CdCl2-type NiCl2 (R-3m): theory against experiment

### Cohesive energy
| source | value | notes |
|---|---|---|
| r2SCAN | 3.49 eV/atom | calculated |
| RPA, on the r2SCAN+U+rVV10 structure | 3.17 eV/atom | calculated |
| r2SCAN+rVV10 | 3.64 eV/atom | calculated |
| measured | 3.37 eV per atom | heats of formation |

### Formation energy
| source | value | notes |
|---|---|---|
| PBEsol | -0.675 eV/atom | calculated |
| r2SCAN | -1.073 eV/atom | calculated |
| vdW-DF3-opt2 | -0.801 eV/atom | calculated |
| r2SCAN+U | -1.044 eV/atom | calculated |
| r2SCAN+U+rVV10 | -1.039 eV/atom | calculated |
| BEEF-vdW | -0.774 eV/atom | calculated |
| PBE0 | -1.276 eV/atom | calculated |
| HSE06 | -1.267 eV/atom | calculated |
| LDA | -0.764 eV/atom | calculated |
| vdW-DF2 | -0.917 eV/atom | calculated |
| rev-vdW-DF2 | -0.761 eV/atom | calculated |
| HSEsol | -1.25 eV/atom | calculated |
| PBE | -0.676 eV/atom | calculated |
| PET-OMATPES (a learned potential that was trained on r2SCAN), at its own relaxed structure and not DFT's | -1.06 eV/atom | calculated |
| measured | -75.5 kcal/mol, or -1.09 eV/atom | formation enthalpy, 298 K |

### Density
| source | value | notes |
|---|---|---|
| PBE+D3(BJ) | 3.67 g/cm³ | calculated |
| r2SCAN+U | 3.39 g/cm³ | calculated |
| r2SCAN+rVV10 | 3.66 g/cm³ | calculated |
| rVV10 | 3.574 g/cm³ | calculated |
| rev-vdW-DF2 | 3.694 g/cm³ | calculated |
| r2SCAN | 3.44 g/cm³ | calculated |
| r2SCAN+U+rVV10 | 3.6 g/cm³ | calculated |
| measured | 3.55 g/cm³ | hexagonal, 298 K |

### Néel temperature
| source | value | notes |
|---|---|---|
| r2SCAN+U+rVV10 fit to orders, Monte Carlo | 39 K | calculated |
| r2SCAN+U+rVV10 | 40 K | calculated |
| measured | 52.35 K | heat capacity |
| measured | 50 K | hexagonal magnetic-ion lattice |
| measured | 52 K | heat capacity maximum |
| measured | 49.6 K | - |

### Lattice constant a
| source | value | notes |
|---|---|---|
| LAK | 3.535 Å | calculated |
| PBEsol | 3.418 Å | calculated |
| r2SCAN | 3.469 Å | calculated |
| optB86b-vdW | 3.45 Å | calculated |
| PBE | 3.494 Å | calculated |
| PBE+D3(BJ) | 3.449 Å | calculated |
| r2SCAN+rVV10 | 3.444 Å | calculated |
| HSEsol | 3.439 Å | calculated |
| LDA | 3.371 Å | calculated |
| optB88-vdW | 3.477 Å | calculated |
| r2SCAN+D4 | 3.456 Å | calculated |
| HSE06 | 3.493 Å | calculated |
| r2SCAN0 | 3.485 Å | calculated |
| PBE0 | 3.491 Å | calculated |
| measured | 3.465 Å | single crystal, single-crystal X-ray diffraction |
| measured | 3.478 Å | - |
| measured | 3.48 Å | - |

### Bulk modulus
| source | value | notes |
|---|---|---|
| LDA | 39.99 GPa | calculated |
| r2SCAN+U+rVV10 | 31 GPa | calculated |
| r2SCAN+rVV10 | 32 GPa | calculated |
| rev-vdW-DF2 | 31.9 GPa | calculated |
| vdW-DF-cx | 30.28 GPa | calculated |
| r2SCAN+U | 21 GPa | calculated |
| rVV10 | 32.47 GPa | calculated |
| measured | 25.3 GPa | - |

### Band gap
| source | value | notes |
|---|---|---|
| PBE0 | 4.76 eV | calculated |
| r2SCANh | 3.80 eV | calculated |
| vdW-DF2 | 1.29 eV | calculated |
| WC | 0.91 eV | calculated |
| mBJ | 3.72 eV | calculated |
| optB86b-vdW | 1.09 eV | calculated |
| HSE06 | 4.23 eV | calculated |
| PBE | 1.04 eV | calculated |
| LDA (VWN) | 0.57 eV | calculated |
| optB88-vdW | 1.16 eV | calculated |
| r2SCAN | 2.21 eV | calculated |
| PBE+D3(BJ) | 1.00 eV | calculated |
| LDA | 0.57 eV | calculated |
| PBEsol | 0.86 eV | calculated |
| measured | 4.7 eV | single crystal, 100 K, photoconductivity |

### Curie-Weiss temperature
| source | value | notes |
|---|---|---|
| r2SCAN+U+rVV10 | 64 K | calculated |
| r2SCAN+U+rVV10 fit to orders | 64 K | calculated |
| measured | 68 K | hexagonal |
| measured | 67 K | Curie-Weiss fit above about 138 K |

### Lattice constant c
| source | value | notes |
|---|---|---|
| rVV10 | 16.89 Å | calculated |
| PBEsol | 18.02 Å | calculated |
| rev-vdW-DF2 | 16.96 Å | calculated |
| r2SCAN | 18 Å | calculated |
| HSE06 | 19.89 Å | calculated |
| vdW-DF2 | 17.48 Å | calculated |
| PBE | 20.01 Å | calculated |
| r2SCAN-L | 17.96 Å | calculated |
| r2SCAN+D3 | 17.2 Å | calculated |
| optB86b-vdW | 16.95 Å | calculated |
| r2SCAN+rVV10 | 17.1 Å | calculated |
| PBE0 | 19.88 Å | calculated |
| BEEF-vdW | 18.06 Å | calculated |
| LDA | 16.3 Å | calculated |
| measured | 17.335 Å | CdCl2 type |
| measured | 17.36 Å | C19 |
| measured | 17.304 Å | single crystal, single-crystal X-ray diffraction |

### Volume
| source | value | notes |
|---|---|---|
| PET-OMat (a learned potential that was trained on PBE), at its own relaxed structure and not DFT's | 21.86 Å³/atom | calculated |
| LDA | 18.03 Å³/atom | calculated |
| LAK | 20.89 Å³/atom | calculated |
| PBE+U | 24.54 Å³/atom | calculated |
| optB88-vdW | 19.78 Å³/atom | calculated |
| HSE06 | 23.35 Å³/atom | calculated |
| PBE | 23.5 Å³/atom | calculated |
| optB86b-vdW | 19.41 Å³/atom | calculated |
| r2SCAN | 20.82 Å³/atom | calculated |
| MS2 | 21.43 Å³/atom | calculated |
| PET-OMat-S+D3(BJ) (machine-learned potential) | 19.37 Å³/atom | calculated |
| PBE0 | 23.31 Å³/atom | calculated |
| PET-OMATPES (a learned potential that was trained on r2SCAN), at its own relaxed structure and not DFT's | 20.8 Å³/atom | calculated |
| PBEsol | 20.25 Å³/atom | calculated |
| measured | 20.31 Å³/atom | diffraction |